First-principles data

DFT (r2SCAN) predicts that In3 Li1 in Pm-3m, cubic (remark: doubtful) has an electronic density of states near the Fermi level (within about 0.2 eV) of 0.413 states/eV per atom and a mean Fermi speed of 11.41 10⁵ m/s. DFT (PBEsol) gives body-centered cubic niobium a bulk modulus of 184 GPa. As measured, Nb (Im-3m) has a bulk modulus of 171 GPa (isothermal, diamond anvil cell XRD). PBE+D3(BJ) predicts that 1T-tin diselenide (under uniaxial strain of +1.5% in the [1-100] direction) has a lowest zone-centre optic mode frequency (negative when imaginary) of 123.8 cm⁻¹. DFT (PBE) predicts that Ca6PBiCl6 in P4/mmm has a bulk modulus of 34 GPa. PET-OMat-S (machine-learned potential) gives S4 Sn1 W1 in P3m1, trigonal (remark: doubtful: it includes the strain energy of another functional's geometry) a formation enthalpy of -0.3 eV/atom. PET-OMat-S (machine-learned potential) gives wurtzite boron phosphide an arithmetic mean of the Voigt and Reuss shear moduli of 158.1 GPa, a Hill-averaged Young's modulus of 355.0 GPa, an elastic stiffness c11 of 381.1 GPa, an elastic stiffness c12 of 59.68 GPa, an elastic stiffness c13 of 23.61 GPa and an elastic stiffness c33 of 435.2 GPa. When BP (F-43m) is measured, the shear modulus is 136 GPa and the Young's modulus is 324 GPa. DFT (PBE) gives CdZnSe2 in P3m1 a computed E_g of 0.6 eV. When CdZnSe2 (alloy, F-43m) is measured, the band gap is 2.1 eV (experimental value quoted from Adachi's 2009 compilation). SevenNet-l3i5+D3(BJ) (machine-learned potential) gives O4 Sn3 Zn1 in I4mm, tetragonal (under uniaxial strain of -2% in the [001] direction) a strain energy per atom of 0.609 meV atom⁻¹ and an applied uniaxial stress (σ > 0 for tension) of -0.573 GPa. DFT (PBE) gives Y2O2Se in P-3m1 (+2% uniaxial strain along [0001]) a static dielectric constant of 16. PET-MAD-S 1.6+D3(BJ) (machine-learned potential) predicts that Ga3InSb4 in P3m1 has a cell volume per atom of 30 Å3/atom. PET-MAD-S 1.6 (machine-learned potential) gives ordered Ge0.625Si0.375 in Cm, monoclinic ((001) in-plane biaxial strain of +1%) a cell volume per atom of 22 Å3/atom. DFT (PBEsol) predicts that sodium bismuth sulfide in I41/amd, tetragonal (+3% biaxial (001) strain at constant perpendicular cell length) has a CBM effective mass of 0.16 mₑ.